{"compound": "Sn2GeSiO8", "space_group": "Cmm2", "method": "r2SCAN", "computed largest gap near EF [eV]": 2.337, "computed HOMO-LUMO gap [eV]": 2.337}
{"compound": "NaNCO", "space_group": "R3m", "method": "PW91", "computed largest gap near EF [eV]": 4.636, "computed HOMO-LUMO gap [eV]": 4.636}
{"compound": "aluminium oxide", "space_group": "R-3", "system": "neutral v_Al (site 3 of 3), 40 atoms per supercell", "method": "PBE+D4", "computed largest gap near EF [eV]": 5.365, "computed HOMO-LUMO gap [eV]": 0.121, "observed": "undoped Al2O3 (α (corundum), R-3c): band gap = 9.0 eV (approximate value)"}
{"compound": "elemental phosphorus", "system": "Sb_P in a sheet, biaxial strain ε∥ = +0.8%, Sb doping level 12.5%", "method": "HSE06", "computed largest gap near EF [eV]": 1.494, "computed HOMO-LUMO gap [eV]": 1.494}
{"compound": "wurtzite GaN", "space_group": "P63mc", "system": "neutral Ga vacancy, 36-atom cell", "method": "PBEsol", "remark": "doubtful: the moment doesn't fit the electron count, so bands are partly filled on this k-mesh", "computed largest gap near EF [eV]": 1.427, "computed HOMO-LUMO gap [eV]": 0.000, "observed": "undoped GaN (wurtzite, P63mc): band gap = 3.4 eV (optical)"}
{"compound": "ordered Cs0.5K0.5F", "space_group": "P4/mmm", "system": "Ba_Cs, sublattice concentration 1/8", "method": "PBE", "computed largest gap near EF [eV]": 4.751, "computed HOMO-LUMO gap [eV]": 0.000}
{"compound": "copper indium oxide", "space_group": "C2/m", "system": "with +0.75% equibiaxial strain applied parallel to (11-20)", "method": "PBEsol", "computed largest gap near EF [eV]": 0.304, "computed HOMO-LUMO gap [eV]": 0.304}
{"compound": "rhombohedral lanthanum aluminum oxide", "space_group": "R-3c", "system": "Sr_La, dopant: Sr, 12.5%", "method": "r2SCAN", "computed largest gap near EF [eV]": 4.335, "computed HOMO-LUMO gap [eV]": 0.000, "observed": "undoped LaAlO3 (perovskite, R-3c): band gap = 5.6 eV"}
{"compound": "CdHgZn2Se2S2", "space_group": "Pm", "system": "In substituting for Hg, 1 in 4", "method": "PBE", "computed largest gap near EF [eV]": 0.487, "computed HOMO-LUMO gap [eV]": 0.000}
{"compound": "HfSi2N4", "space_group": "Pm", "system": "Ga substituting for Si (site 4 of 4), 12.5% Ga", "method": "LDA", "remark": "doubtful: the moment doesn't fit the electron count, so bands are partly filled on this k-mesh", "computed largest gap near EF [eV]": 2.541, "computed HOMO-LUMO gap [eV]": 0.000}
{"compound": "WMoSe3Te", "space_group": "P3m1", "method": "PBE0@PBE", "computed largest gap near EF [eV]": 1.750, "computed HOMO-LUMO gap [eV]": 1.750}
{"compound": "SnPtS2Se2", "space_group": "P3m1", "method": "HSE06", "computed largest gap near EF [eV]": 0.499, "computed HOMO-LUMO gap [eV]": 0.499}